SnSbCl (space group P3m1), at 6 GPa by rVV10 (remark: doubtful) -> density of electronic states g(E) within roughly 0.2 eV on either side of the Fermi level 0.320 states/eV per atom
cerium hexaboride (space group #221) by r²SCAN -> min. optical phonon freq. at Γ (imag. as negative) 180.7 cm-1
FeAu7 (space group I4/mmm), -2% uniaxial strain along [110] by GGA-PBEsol -> ⟨ε_⊥⟩ 0.930 %
Ag₂CuSn (space group #11), (100) plane strained biaxially by +4.5%, remaining dimensions unchanged by LAK -> density of states at the Fermi level 0.265 states/eV per atom
silicon dioxide (space group #141), under 9 GPa by GGA-PBE (remark: doubtful: it includes the strain energy of another functional's geometry) -> enthalpy with the P3121 phase taken as zero 28.54 meV/atom
CdMnTe₂ (space group #122) by GGA-PBE -> formation energy -0.30 eV per atom
lithium indium sulfide (space group #156) by LDA -> m_h* (harmonic average over directions) 0.720 m_0, Voigt–Reuss–Hill shear modulus 15.54 GPa, Hill-averaged Young's modulus 41.46 GPa, second-order elastic constant C11 74.13 GPa, second-order elastic constant C12 38.75 GPa
Cr2Sb2Fe2O9 (space group P21/c) by PBE+U -> largest atomic spin magnetic moment 4.200 μB
HfZrNbN₃ (space group #107) by GGA-PBE -> V/N 11.6 A^3/atom
Co₇Cu (space group #12), uniaxial strain ε = +0.5% along [001] by vdW-DF-C09 -> density of electronic states g(E) within roughly 0.2 eV on either side of the Fermi level 1.108 states/eV per atom, DOS spin polarization near E_F -71.34 %, largest atomic spin magnetic moment 1.596 μB
IrPtGeSi (space group #6), biaxially strained by +1.5% in the (001) plane by GGA-PBE -> calculated band gap 0.00 eV
ZrTa (space group #164) by rSCAN -> formation energy 0.27 eV per atom
TeSe₂ (space group #96), biaxially strained by -1% in the (110) plane by GGA-PBE -> V/N 31.7 A^3/atom
Mg3Cd5O8 (space group Pm) by LDA -> average distance from the Cd site to its 4 nearest neighbors 2.156 angstrom
ordered Mg₀.₅Zn₀.₅SnO₂ (space group #47) by r²SCAN -> formation energy -1.30 eV per atom
NbS2 (space group P63/mmc), on the lattice of NbSe2 by r²SCAN+rVV10 -> density of electronic states g(E) within roughly 0.2 eV on either side of the Fermi level 1.036 states/eV per atom
rhombohedral Sb (space group R-3m), -1% uniaxial strain along [11-20] by PET-OMAD-S (machine-learned potential) (remark: without LO-TO splitting) -> ω_max(Γ) 136 cm-1 [experiment: unstrained Sb (A7 (Sb-I), R-3m): highest zone-centre phonon = 149.8 cm⁻¹ (300 K, Raman spectroscopy)]
Ga2NP (space group P3m1), +2% biaxial strain in the (0001) plane by PET-OMAD-S (machine-learned potential) -> V/N 16.0 A^3/atom
ordered Ge₀.₁Si₀.₉ (space group #119), uniaxial strain ε = -0.8% along [100] by GGA-PBE -> m_h* (harmonic average over directions) 0.207 m_0
Pt7PdGeSi7 (space group Pm) by r²SCAN -> density of electronic states g(E) within roughly 0.4 eV on either side of the Fermi level 0.236 states/eV per atom
YNi2Si2 (space group I4/mmm), +2% uniaxial strain along [001], other dimensions held by GGA-PBEsol -> density of electronic states g(E) within roughly 0.2 eV on either side of the Fermi level 0.660 states/eV per atom, energy relative to the unstrained structure 4.416 meV/atom, axial stress under uniaxial loading (tensile positive) 4.495 GPa
CsScI4 (space group Cmmm) by r²SCAN -> V/N 50.8 A^3/atom
BaPbSn₂O₆ (space group #123), ε = +1% along [100], all other strain components zero by SevenNet-l3i5 (machine-learned potential) -> energy relative to the unstrained structure 1.121 meV/atom, axial stress under uniaxial loading (tensile positive) 2.452 GPa
ordered ZrS₀.₅Se₀.₇₅Te₀.₇₅ (space group #156) by rVV10 (remark: without LO-TO splitting) -> ω_max(Γ) 294 cm-1
TaSi₂C₃ (space group #156), biaxially strained by -0.5% in the (112̄0) plane by GGA-PBE -> out-of-plane strain normal to (112̄0) 0.247 %
Nb₄Co₇Ge₆ (space group #229), fixed Zr₄Co₇Ge₆ cell by GGA-PBEsol -> density of electronic states g(E) within roughly 0.4 eV on either side of the Fermi level 0.892 states/eV per atom, DOS spin polarization near E_F 12.38 %, largest atomic spin magnetic moment 0.629 μB
CaSO4 (space group F-43m) by SCAN (remark: doubtful: the differences between the cells may be largely numerical noise or rounding) -> effective mass of electrons 0.71 m_0
WFe₂B₃ (space group #63) by SevenNet-l3i5 (machine-learned potential) -> Voigt–Reuss–Hill shear modulus 86.57 GPa, Hill-averaged Young's modulus 232.7 GPa, ΔE vs. Amm2 order 0.813 meV/atom
Na2VO3 (space group Cmc21), on the lattice of Na2SiO3 by GGA-PBEsol -> magnetic moment 0.17 μB/atom
Ba2AuSbS4 (space group Pmmm), at 1.5 GPa by vdW-DF-cx -> density of electronic states g(E) within roughly 0.2 eV on either side of the Fermi level 0.318 states/eV per atom
yttrium orthochromite (space group #62), alternating spin-up and spin-down (010) planes by GGA-PBE -> largest atomic spin magnetic moment 2.327 μB, energy referenced to the state obtained from a ferromagnetic (FM) initial guess -11.76 meV per Cr atom [experiment: YCrO3 (orthorhombic perovskite, Pnma): ordered moment = 3 μB (for Cr, neutron diffraction)]
InAl₂N₃ (space group #156) by PET-OMAD-S (machine-learned potential) -> V/N 12.1 A^3/atom